Computed values

rev-vdW-DF2 run on MoWAs2Br2 in No. 156 finished: calculated band gap = 0.50 eV
HSE run on LaKSiSe2S2 in No. 4 finished: electron effective mass = 1.37 m_e
r²SCAN run on NiFe2 in No. 164 finished: density of states within about 0.2 eV of the Fermi level = 0.896 states/eV per atom, mean Fermi velocity = 3.403 10⁵ m/s, spin polarisation near the Fermi level = -71.65 %, largest spin moment on one atom = 2.736 μB
PET-OMat-S (machine-learned potential) run on PuB12 in No. 225 finished: volume = 8.0 Å³/atom
DFT-LDA run on wurtzite InN in P63mc, +2.25% biaxial strain in the (0001) plane finished: volume = 15.7 Å³/atom [lab value: unstrained InN (P63mc): volume 15.39 Å³/atom (diffraction)]
GGA-PBEsol run on Sc2SiO5 in No. 62 finished: electron effective mass = 1.73 m_e
GFN1-xTB (tight binding) run on In7P2As4Sb in No. 160, P = 4 GPa finished: volume = 26.7 Å³/atom
r²SCAN run on Fe2Sc2Ge3 in No. 63 finished: density = 6.007 g/cm³, mean distance to the nearest neighbour = 2.538 Å, lattice constant a = 4.034 Å, lattice constant b = 17.00 Å, lattice constant c = 6.762 Å, mean distance from the Fe site to its 10 nearest neighbours = 2.660 Å
r²SCAN+rVV10 run on In2ZnCuY in No. 107 finished: calculated band gap = 0.00 eV
r²SCAN run on GaAlIn2Se4 in No. 1 (remark: doubtful: it includes the strain energy of another functional's geometry) finished: formation energy = -0.67 eV/atom
DFT-LDA run on LiLa2TaO6 in P21/c (remark: doubtful: it includes the strain energy of another functional's geometry) finished: formation energy = -3.47 eV/atom
SevenNet-l3i5 (machine-learned potential) run on FeAl in Pm-3m, +0.8% biaxial strain in the (111) plane finished: volume = 12.0 Å³/atom [lab value: unstrained FeAl (Pm-3m): volume 12.32 Å³/atom (diffraction)]